Calculated properties

According to PBEsol, YScAlN3 (space group P3m1, #156) (ε_[1-100] = +0.8%, uniaxial) (remark: without LO-TO splitting) has a highest Γ-point phonon frequency of 658 1/cm.

At the PET-MAD-S 1.6 (machine-learned potential) level, Ba2BiInS5 (space group Cmc2_1, #36) (remark: without LO-TO splitting) shows a highest Γ-point phonon frequency of 340 1/cm.

At the r2SCAN level, beta-Ga2O3 (space group C2/m) (-0.8% uniaxial strain along [100]) (remark: without LO-TO splitting) shows a highest Γ-point phonon frequency of 762 1/cm. In experiments on unstrained Ga2O3 (beta (monoclinic), C2/m), the highest zone-centre phonon is 766.2 cm⁻¹ (single crystal, Raman spectroscopy).

At the PBEsol level, Ti4Ni4In2SbAs (space group I-4, #82) (remark: without LO-TO splitting) shows a highest Γ-point phonon frequency of 289 1/cm.

According to rVV10, ZrWSe2Te2 (space group P2/m, #10) (remark: without LO-TO splitting) has a highest Γ-point phonon frequency of 243 1/cm.

At the HSE06 level, CdSc3N (space group Pm-3m, #221) (remark: without LO-TO splitting) shows a highest Γ-point phonon frequency of 435 1/cm.

According to r2SCAN+D3(BJ)-ATM, AgAlS2 (space group P-4m2) (at 1.5 GPa) (remark: without LO-TO splitting) has a highest Γ-point phonon frequency of 484 1/cm.

According to LDA, B2 TiRu (space group Pm-3m) (-4.5% uniaxial strain along [111], other dimensions held) (remark: without LO-TO splitting) has a highest Γ-point phonon frequency of 283 1/cm.